NaLiV2O6 (space group C2), no spin; DFT-r2SCAN; theoretical VBM–CBM gap: 3.50 eV
Rb2Sr(O2)2He (space group I-42d); DD-r2SCANH with spin-orbit coupling; theoretical VBM–CBM gap: 7.53 eV
SbTeI (space group C2/m); r2SCANh; theoretical VBM–CBM gap: 1.39 eV; vs measured: SbTeI (phase not stated): optical gap = 1.25 eV (along c, light polarised E parallel to c)
Li5PO (space group C2/m); r2SCAN+rVV10; theoretical VBM–CBM gap: 1.96 eV
arsenic(V) chloride (space group Pmmn); DFT-r2SCAN; theoretical VBM–CBM gap: 1.74 eV
KCuS (space group P4/nmm); r2SCAN+rVV10; theoretical VBM–CBM gap: 0.96 eV
KCuHfS3 (space group Cmcm); DFT-HSE06; theoretical VBM–CBM gap: 1.64 eV; vs measured: band gap = 1.7 eV (powder, diffuse reflectance)
KSbB2O6 (space group Cc); DD-r2SCANH with spin-orbit coupling; theoretical VBM–CBM gap: 7.23 eV
MnCr2O6 (space group P-1); r2SCAN+U; theoretical VBM–CBM gap: 0.05 eV
LiY2TeBr5 (space group Pm); rev-vdW-DF2; theoretical VBM–CBM gap: 1.58 eV
MgCd2TeO6 (space group R3); r2SCANh; theoretical VBM–CBM gap: 3.00 eV
SrTi2SnO6 (space group R3m); DFT-r2SCAN; theoretical VBM–CBM gap: 1.80 eV
Li3PrAs2 (space group P-3m1), start: HSE06; GW (G0W0 from HSE06) (remark: 4f levels left out); theoretical VBM–CBM gap: 0.95 eV
BaCaI3 (space group Cmc21); DFT-HSE06; theoretical VBM–CBM gap: 1.12 eV
FeCr5S8 (space group C2/m); DFT-r2SCAN; theoretical VBM–CBM gap: 0.00 eV
NiRuP (space group F-43m); DFT-r2SCAN; theoretical VBM–CBM gap: 0.00 eV
Na2AgP (space group Cmcm); HSEsol; theoretical VBM–CBM gap: 1.18 eV
AgRhP2S6 (space group P-31c); DFT-HSE06; theoretical VBM–CBM gap: 1.72 eV
SbBO3 (space group P213); DFT-r2SCAN; theoretical VBM–CBM gap: 4.83 eV
Cs3Cu3Sb2 (space group C2/m); HSEsol; theoretical VBM–CBM gap: 0.00 eV
In4IBr3 (space group Pmm2); HSEsol; theoretical VBM–CBM gap: 1.22 eV
Li7Rh7B4 (space group Cmmm); DFT-r2SCAN; theoretical VBM–CBM gap: 0.00 eV
BaCa2N2 (space group P-3m1); r2SCANh; theoretical VBM–CBM gap: 2.01 eV
LaBi2O4Cl (space group P4/mmm); DFT-PBE; theoretical VBM–CBM gap: 1.31 eV; vs measured: LaBi2O4Cl (P21/c): band gap = 2.79 eV (powder, optical absorption edge)